## trigonal Rh9 Ta2 Zr1 in P-3m1, No. 164
r2SCAN results
remark: without LO-TO splitting
highest Γ-point phonon frequency: 253 cm-1

## monoclinic Ag1 Au2 I1 Se3 Te1 in Cm, No. 8, +3% uniaxial strain along [001], other dimensions held
PBEsol results
remark: without LO-TO splitting
highest Γ-point phonon frequency: 208 cm-1

## PbYAgS2Se in Cmcm
CAM-B3LYP results
remark: without LO-TO splitting
highest Γ-point phonon frequency: 281 cm-1

## NbP2 in C2/m, +2.4% uniaxial strain along [010]
r2SCAN results
remark: without LO-TO splitting
highest Γ-point phonon frequency: 444 cm-1

## cubic Ag1 Pb1 Sc1 in F-43m, No. 216
PET-MAD-S 1.6 (machine-learned potential) results
remark: without LO-TO splitting
highest Γ-point phonon frequency: 188 cm-1

## BaAu2P2 in P21/m
PBEsol results
remark: without LO-TO splitting
highest Γ-point phonon frequency: 273 cm-1

## W3MoS4Te4 in P3m1, -3% biaxial strain in the (0001) plane, other dimensions held
rVV10 results
remark: without LO-TO splitting
highest Γ-point phonon frequency: 408 cm-1

## pyrite-type palladium diselenide, at 16 GPa
PET-OMAD-S (machine-learned potential) results
remark: without LO-TO splitting
highest Γ-point phonon frequency: 253 cm-1
experiment: PdSe2 (orthorhombic puckered pentagonal layered, Pbca) at ambient pressure: highest zone-centre phonon = 271.5 cm⁻¹ (300 K, Raman)

## rhombohedral tin disulfide in R-3m, No. 166, +1.5% uniaxial strain along [1-100]
r2SCAN+D3(BJ) results
remark: without LO-TO splitting
highest Γ-point phonon frequency: 358 cm-1
experiment: unstrained SnS2 (P-3m1): highest zone-centre phonon = 339 cm⁻¹ (single crystal, room-temperature far-infrared reflectivity)

## fluorite-type PtSn2 in Fm-3m
HSE12s+SOC results
remark: without LO-TO splitting
highest Γ-point phonon frequency: 148 cm-1

## TaNi5 in P-62m, -3% uniaxial strain along [0001]
PBEsol results
remark: without LO-TO splitting
highest Γ-point phonon frequency: 330 cm-1

## TiTa2Ru in F-43m, at 9 GPa
r2SCAN results
remark: without LO-TO splitting
highest Γ-point phonon frequency: 271 cm-1